Calculated properties

When Nb4Se3S3 [P-1] (2/2 superlattice) is calculated with GFN1-xTB (tight binding), the mean atomic volume is 17.6 A^3/atom. We ran DFT (PBEsol) on WPd2Cd [R-3m] and found that its mean atomic volume is 15.7 A^3/atom. We ran PET-OMat-S (machine-learned potential) on rutile GeO2 and found that its mean atomic volume is 9.8 A^3/atom. In the lab, GeO2 (P42/mnm) shows a volume of 9.26 Å³/atom (diffraction). We ran DFT (r2SCAN) on NaCl-type InAs and found that its mean atomic volume is 23.0 A^3/atom. Experiment gives InAs (F-43m) a volume of 27.79 Å³/atom (diffraction). We ran MACE-MPA-0 (machine-learned potential) on Zn2SiGeP2Sb2 [P1] (3/3 superlattice) and found that its mean atomic volume is 23.8 A^3/atom. We ran DFT (PBEsol) on Al2Rh [Fm-3m] and found that its mean atomic volume is 16.5 A^3/atom. When LaCuAuGaGe [Imm2] (1 + 1 superlattice) is calculated with DFT (PBEsol), the mean atomic volume is 19.1 A^3/atom. When PtSnZr2 [Amm2] (1/1 superlattice) is calculated with DFT (PBEsol), the mean atomic volume is 20.6 A^3/atom. We ran GFN1-xTB (tight binding) on B2AsP [P-4m2] (3 + 3 superlattice) and found that its mean atomic volume is 12.5 A^3/atom. We ran HISS on WLaN2 [P4/mmm] and found that its mean atomic volume is 14.2 A^3/atom. When Cd2HgSe2Te [Imm2] is calculated with hybrid DFT (HSE06), the mean atomic volume is 31.1 A^3/atom. We ran DFT (r2SCAN) on Sn4GaAlY4 [Pmmn] (2/2 superlattice) and found that its mean atomic volume is 25.5 A^3/atom.